Simulation summary

r²SCAN+rVV10 gives TaCoSe5 (Cmcm) (+0.75% uniaxial strain along [100]) a density of states within about 0.4 eV of the Fermi energy of 0.577 states/eV per atom, a strain-induced change in total energy of 0.415 meV/atom and a uniaxial stress (+ tensile, − compressive) of 0.875 GPa. MACE-MPA-0 (machine-learned potential) gives AgZnGaSe3 (Cm) a bulk modulus B0 of 50 GPa. DFT (LDA) predicts that CdGeI4 (C2/m) (remark: doubtful) has a hole effective mass mh* harmonically averaged over directions of 0.816 m_0. DFT-PBEsol gives Mo2Al3 (I4/mmm, no. 139) an average volume per atom of 15.1 Å³/atom. Experiment gives NbPt3 (P21/m) b = 5.537 Å (on the paper's own axes). DFT-r2SCAN gives NbPt3 (P21/m, no. 11) (biaxial ε∥ = -1.2%, (010) plane) a lattice parameter a of 4.839 Å, a cell parameter along the b axis of 5.629 Å, a unit cell dimension c of 9.235 Å, a volumetric mass density of 18.22 g/cm3, an average nearest-neighbor distance of 2.739 Å and a minimum distance from Pt to its nearest neighbors of 2.708 Å. DFT-PBEsol predicts that Nb3MnFe2 (P4/mmm) (remark: without LO-TO splitting) has a highest optical phonon frequency at Γ of 251 cm^-1. MS2 gives TiRhCoCu (Pmmm, no. 47) a density of states within about 0.2 eV of the Fermi energy of 0.358 states/eV per atom, an average electron speed at the Fermi level of 4.142 10⁵ m/s, a spin polarization P close to the Fermi level of -64.01 % and a largest local magnetic moment (spin contribution) of 1.156 Bohr magnetons. DFT-PBEsol predicts that MnNbZn4 (F-43m) has an average volume per atom of 13.8 Å³/atom.